Q: What does rev-vdW-DF2 give for Ti2MoCo in P4/mmm?
A: The volume is 14 Å³/atom.

Q: What does MACE-MPA-0 (machine-learned potential) give for the Pt-Sn compound Pt2Sn3 in R-3c?
A: The volume is 24 Å³/atom.
As measured, Pt2Sn3 (P63/mmc) has a volume of 21.08 Å³/atom (diffraction).

Task: estimate the PBEsol+D3(BJ)+U result for chalcopyrite ZnSnAs2 in I-42d.
Answer: volume 24 Å³/atom
Experiment gives it a volume of 25.04 Å³/atom (diffraction).

Task: estimate the PBEsol result for the Mg-Zn-Al compound Mg5Zn4Al4 in I4/m.
Answer: volume 18 Å³/atom

Task: estimate the PBEsol result for the V-Pt compound VPt3 in Pmmn.
Answer: volume 14 Å³/atom
As measured, VPt3 (Pm-3m) has a volume of 14.59 Å³/atom (diffraction).

Task: estimate the PBEsol result for Nb12SeS3 in Fm-3.
Answer: volume 16 Å³/atom

Task: estimate the r2SCAN+rVV10 result for Ga2NP in Cm.
Answer: volume 15 Å³/atom

Q: What does r2SCAN give for lanthanum platinum silicide (LaPtSi2) in Cmcm?
A: The volume is 20 Å³/atom.

Q: What does r2SCAN give for the Co-Cu-In compound CoCuIn3 in P3m1?
A: The volume is 18 Å³/atom.

Q: What does HSE06 give for the La-Pd-Au-In compound La12PdAuIn4 in P-62m?
A: The volume is 32 Å³/atom.

Q: What does r2SCAN give for Cu4Zn2SiGeS4Te4 in Amm2?
A: The volume is 22 Å³/atom.

Q: What does r2SCAN give for the Ba-Sr-Cd compound BaSrCd2 in R3m?
A: The volume is 43 Å³/atom.

Q: What does PET-OMat-S (machine-learned potential) give for cesium uranium bromide (Cs2UBr6) in Fm-3m?
A: The volume is 42 Å³/atom.

Task: estimate the PBEsol result for La2AsTe in P4/mmm.
Answer: volume 31 Å³/atom

Q: What does r2SCAN give for Li6TaNbO8 in Pm?
A: The volume is 11 Å³/atom.

Q: What does SevenNet-0 (machine-learned potential) give for AgCuGa2Te2Se2 in C2?
A: The volume is 27 Å³/atom.

Q: What does HSE06 give for Au3Zn2Cu6 in C2/m?
A: The volume is 14 Å³/atom.

Q: What does r2SCAN give for ScHf4Zn5 in P4/mmm?
A: The volume is 18 Å³/atom.

Q: What does PBEsol give for the Cr-Ni-Zn compound CrNi5Zn4 in P4/mmm?
A: The volume is 11 Å³/atom.

Task: estimate the HSE06 result for rubidium potassium hydride (Rb4KH5) in R-3m.
Answer: volume 26 Å³/atom

Q: What does r2SCAN give for scandium gallium aluminum nitride (Sc2Ga3AlN6) in Cmmm?
A: The volume is 10 Å³/atom.

Q: What does MACE-MPA-0 (machine-learned potential) give for D022-TiNi3?
A: The volume is 12 Å³/atom.
Measurements on TiNi3 (P63/mmc) find a volume of 11.67 Å³/atom (diffraction).

Q: What does MS-PBEl give for zirconium ruthenium silicide (ZrRu2Si2) in I4/mmm?
A: The volume is 16 Å³/atom.

Task: estimate the rev-vdW-DF2 result for ThNI in P4/nmm.
Answer: volume 26 Å³/atom